{"compound": "tetragonal Co5Sb4", "space_group": "I4/m, tetragonal", "method": "SevenNet-l3i5 (machine-learned potential)", "elastic stiffness c44 [GPa]": 36.85, "largest normal-mode wavenumber at the simulation cell's Brillouin-zone center [cm^-1]": 225.0, "polycrystalline Poisson's ratio ν (Hill average)": 0.363, "speed of sound (longitudinal, polycrystalline) [km s⁻¹]": 3.792, "isotropic aggregate VS [km s⁻¹]": 1.758, "θD^el [K]": 229.6}
{"compound": "cubic LiScNiSi", "space_group": "F-43m, cubic", "system": "neutral nickel vacancy (V_Ni), 32-atom cell, from the pure elements", "method": "DFT-LDA", "remark": "doubtful: it includes the strain energy of another functional's geometry", "defect formation enthalpy ΔHf [eV]": 2.3}
{"compound": "trigonal Sr3SSe2(11-20) surface", "space_group": "P-3m1, trigonal", "system": "4.3 Å film", "method": "DFT (PBEsol)", "ionisation energy [eV]": 4.6}
{"compound": "SrCaBi6", "space_group": "P4/mmm", "system": "Cd substituting for Bi (next to 8 Bi and 4 Sr), 1 in 24", "method": "HSE06 hybrid DFT", "remark": "doubtful", "D(E) averaged from about 0.4 eV below to about 0.4 eV above EF [states/eV per atom]": 0.452}
{"compound": "cubic Nb6CoRh", "space_group": "Pm-3, cubic", "method": "HISS", "calculated band gap Eg [eV]": 0.0}
{"compound": "La2RhAl4Ge2", "space_group": "I4/mmm", "method": "DFT (PBEsol)", "formation enthalpy [eV per atom]": -0.8}
{"compound": "monoclinic FeRuPd6Ni4", "space_group": "C2/m, monoclinic", "method": "r2SCAN meta-GGA", "V/N [A^3/atom]": 13}
{"compound": "hexagonal HfRuGa(10-10) surface", "space_group": "P-62m, hexagonal", "system": "18.2 Å film", "method": "r2SCAN meta-GGA", "surface energy σ [J/m²]": 2.5}
{"compound": "rhombohedral RbWCl6", "space_group": "R-3m, rhombohedral", "system": "substitutional vanadium on the tungsten site, 1 in 4", "method": "DFT (PBEsol)", "remark": "doubtful: the cells may be in different spin or electronic states, so their differences needn't come from the stated change", "D(E) averaged from about 0.4 eV below to about 0.4 eV above EF [states/eV per atom]": 0.563}
{"compound": "RbK5P2", "space_group": "P3m1", "system": "(11-20) surface, 11.3 Å film", "method": "HISS", "conduction band minimum below the vacuum level [eV]": 1.9}
{"compound": "tetragonal V4MoIr5(1 0 1) surface", "space_group": "P4/mmm, tetragonal", "system": "10.8 Å film", "method": "HSE06 hybrid DFT", "remark": "doubtful: it includes the strain energy of another functional's geometry", "surface energy σ [J/m²]": 2.9}
{"compound": "Ti3Al", "space_group": "P63/mmc", "system": "Cu substituting for Al, 1 in 12", "method": "MACE-MPA-0 (machine-learned potential)", "substitution energy E_sub [eV]": 1.3}
{"compound": "cubic ZrRuFeSn(1 1 0) surface", "space_group": "F-43m, cubic", "system": "11.1 Å film", "method": "DFT (PBEsol)", "D(E) averaged from about 0.2 eV below to about 0.2 eV above EF [states/eV per atom]": 0.728, "electron spin polarization in an energy window around EF [%]": -45.58, "maximum atom-resolved spin moment [μ_B]": 1.760}
{"compound": "rhombohedral Sn3S4Se2", "space_group": "R3, rhombohedral", "method": "DFT-LDA", "calculated band gap Eg [eV]": 1.1}
{"compound": "monoclinic La2Ni3Si2", "space_group": "C2/m, monoclinic", "method": "DFT (PBEsol)", "D(E) averaged from about 0.2 eV below to about 0.2 eV above EF [states/eV per atom]": 0.706, "polycrystalline shear modulus in the Voigt-Reuss-Hill approximation [GPa]": 36.49, "Young's modulus (Voigt–Reuss–Hill average) [GPa]": 98.25, "polycrystalline Poisson's ratio ν (Hill average)": 0.346, "speed of sound (longitudinal, polycrystalline) [km s⁻¹]": 4.712, "isotropic aggregate VS [km s⁻¹]": 2.285}
{"compound": "InGaAlP3", "space_group": "Pm", "system": "neutral In vacancy (site 1 of 2), 24-atom cell, from the pure elements", "method": "vdW-DF3-opt1", "remark": "doubtful: it includes the strain energy of another functional's geometry", "defect formation enthalpy ΔHf [eV]": 3.7}
{"compound": "Co3Ni5", "space_group": "Pmm2", "system": "neutral Co vacancy (site 3 of 3), 32-atom cell, Co-rich", "method": "r2SCAN meta-GGA", "defect formation enthalpy ΔHf [eV]": 1.6}
{"compound": "tetragonal Pt3Ni", "space_group": "I4/mmm, tetragonal", "method": "DFT (PBEsol)", "magnetic moment per atom [μB per atom]": 0.3}
{"compound": "trigonal K2AgVCl6", "space_group": "P-3m1, trigonal", "method": "r2SCAN meta-GGA", "remark": "doubtful: the run may have ended in a false, metastable or unconverged electronic or spin state", "formation enthalpy [eV per atom]": -1.7}
{"compound": "NiAs-type AlP(10-10) surface", "space_group": "P63/mmc, hexagonal", "system": "9.3 Å film", "method": "r2SCAN+rVV10", "calculated band gap Eg [eV]": 0.0, "experiment": "bulk AlP (F-43m): band gap 2.45 eV (300 K, indirect absorption edge)"}
{"compound": "orthorhombic SrMg2Sn2", "space_group": "Cmme, orthorhombic", "system": "substitutional lead on the tin site (Pb_Sn) (4-fold site), 1 in 12", "method": "DFT (PBEsol)", "substitution energy E_sub [eV]": 0.3}
{"compound": "monoclinic EuNbO4", "system": "substitutional hafnium on the europium site (Hf_Eu), 1 in 4", "method": "HSE06 hybrid DFT", "remark": "doubtful: it includes the strain energy of another functional's geometry", "substitution energy E_sub [eV]": -0.8}
{"compound": "TlHF2", "space_group": "I4/mcm", "system": "(100) surface, 5.9 Å film", "method": "DFT-LDA", "calculated band gap Eg [eV]": 3.8}
{"compound": "trigonal Au3Ag7Zn", "space_group": "P3, trigonal", "system": "substitutional copper on the gold site (Cu_Au), 1 in 9", "method": "r2SCAN meta-GGA", "lattice parameter a [Å]": 5.696, "lattice parameter c [Å]": 6.937, "mean distance between the dopant and its 10 nearest neighbours [Å]": 2.769, "relative variation of the volume per atom [%]": -0.998}